Simulation summary

r²SCAN run on As4 Fe2 Ge1 K2 (P4_2/mcm, no. 132) finished: E_f = -0.2 eV atom⁻¹
r²SCAN run on Co1 H5 Rb2 (P4/mmm, no. 123) finished: total magnetic moment per atom = 0.0 μ_B/atom
r²SCAN+U run on Sr2CrOsO6 (R-3) finished: V/N = 12 Å³ per atom
r²SCAN run on Cu1 Eu2 Li1 Sb2 (Pmmn, no. 59) finished: compression modulus = 44 GPa
r²SCAN+rVV10 run on HgNO3 (P21/c) finished: E_f = -0.4 eV atom⁻¹
r²SCAN+rVV10 run on CaThB2N4 (R32) finished: V/N = 12 Å³ per atom
r²SCAN+rVV10 run on SrHgSe2 (Pmc21) finished: total magnetic moment per atom = 0.0 μ_B/atom
r²SCAN run on RbHg4 (Cmmm) finished: mass per unit volume = 8.65 g/cc, formation energy with respect to competing phases = 69 meV atom⁻¹, atomization energy per atom = 0.68 eV atom⁻¹, DOS at the Fermi level = 0.35 per eV per atom
r²SCAN run on Ga2 Rh3 Sr1 (P6/mmm, no. 191) finished: mass per unit volume = 8.40 g/cc, formation energy with respect to competing phases = -32 meV atom⁻¹, atomization energy per atom = 4.67 eV atom⁻¹, DOS at the Fermi level = 0.44 per eV per atom
r²SCAN linear response, mean field run on Co2 Cs3 Fe3 O10 (P2_12_12, no. 18) finished: molecular-field Néel point from a linear-response calculation = 2075 K
GW (G0W0@r²SCAN) run on cubic CsSnBr3, start: r²SCAN finished: computed Eg = 1.2 eV
r²SCAN+rVV10 run on (C4H8O2)(Br2) (C2/m, no. 12) finished: V/N = 11 Å³ per atom
r²SCAN run on Re1 Si1 V6 (Pm-3, no. 200) finished: mass per unit volume = 8.14 g/cc, formation energy with respect to competing phases = 47 meV atom⁻¹, atomization energy per atom = 5.39 eV atom⁻¹, DOS at the Fermi level = 0.67 per eV per atom
r²SCAN+U run on Cs2 Mn1 O6 W1 (P-6m2, no. 187) finished: E_f = -2.0 eV atom⁻¹
r²SCAN+U fit to orders run on F6 Mn1 Pt1 (R-3, no. 148), transition: Néel finished: Weiss temperature θ from a fit to spin-configuration energies = -24 K, spin-wave bandwidth (total-energy mapping method) = 3 meV, magnon speed from a fit to the energies of magnetic configurations = 1.6 km/s
GGA-PBE run on C15 TaCo2 finished: maximum local magnetic moment = 0.37 μB, net magnetization = 0.21 T, modulus of the electron spin polarization P(EF) = 31 %, energy change from FM to the most stable non-FM ordering = 5 meV per magnetic atom
a learned potential, which relaxed it where DFT didn't run on In4 Mg3 Tm1 (Cmmm, no. 65) finished: MLIP-relaxed volume = 22.98 Å³ per atom, formation energy ΔEf predicted by a machine-learned interatomic potential (MLIP) for its own relaxed structure = -0.217 eV atom⁻¹, ML-potential energy above competing phases at the potential's own optimised structure = 68 meV atom⁻¹
r²SCAN+rVV10 run on As2 K5 (R-3m, no. 166) finished: total magnetic moment per atom = 0.0 μ_B/atom
r²SCAN+U run on B2 Cr1 O6 Tm1 (R-3, no. 148) finished: mass per unit volume = 5.66 g/cc, formation energy with respect to competing phases = 14 meV atom⁻¹
HSE run on Ca3PCl3 perovskite finished: computed minimum direct band gap = 2.75 eV
r²SCAN run on Ni1 S6 Ta3 (P6_322, no. 182) finished: mass per unit volume = 7.61 g/cc, formation energy with respect to competing phases = -10 meV atom⁻¹, atomization energy per atom = 5.78 eV atom⁻¹, DOS at the Fermi level = 0.25 per eV per atom
GGA-PBE run on Cu5 S7 Sn2 (C2, no. 5) finished: V/N = 20 Å³ per atom; vs expt.: volume = 19.59 Å³/atom (293 K, diffraction)
PBE+U run on Bi2 Co1 Fe1 O6 (I4mm, no. 107) finished: E_f = -1.4 eV atom⁻¹
the RPA on formation and cohesion (on PBEsol's orbitals) run on MgP2 (Pna21) finished: RPA formation energy = -0.46 eV atom⁻¹, E_coh (RPA) = 3.16 eV atom⁻¹
GGA-PBE run on La1 O4 U1 (R-3m, no. 166) finished: total magnetic moment per atom = 0.2 μ_B/atom
r²SCANh run on Ag2 P1 S4 Tl1 (I-42m, no. 121) finished: computed Eg = 2.5 eV
r²SCAN run on K1 La1 O3 Pd1 (C2/m, no. 12) finished: mass per unit volume = 5.73 g/cc, formation energy with respect to competing phases = -14 meV atom⁻¹
r²SCAN run on Al2 Cr1 Zn1 (I4/mmm, no. 139), no spin finished: G = 104 GPa, tensile modulus = 251 GPa
a learned potential, on a structure that the potential relaxed and DFT didn't run on Al3 Ho4 Os1 (Im-3m, no. 229) finished: MLIP-relaxed volume (no DFT relaxation) = 21.39 Å³ per atom, MLFF formation energy E_form of the MLFF-optimised structure without DFT re-optimisation = -0.373 eV atom⁻¹, ML-potential decomposition energy (negative if stable, structure relaxed by the potential and not by DFT) = 104 meV atom⁻¹
a learned potential, which relaxed it where DFT didn't run on Cs1 In1 Pb4 Pd3 (P6/mmm, no. 191) finished: MLIP-relaxed volume = 27.02 Å³ per atom, formation energy ΔEf predicted by a machine-learned interatomic potential (MLIP) for its own relaxed structure = -0.296 eV atom⁻¹, ML-potential energy above competing phases at the potential's own optimised structure = 76 meV atom⁻¹
r²SCAN run on C1 Fe1 Th1 (P4_2/mmc, no. 131) finished: V/N = 17 Å³ per atom
r²SCAN run on B1 Nb1 Ru3 (Pm-3m, no. 221) finished: V/N = 13 Å³ per atom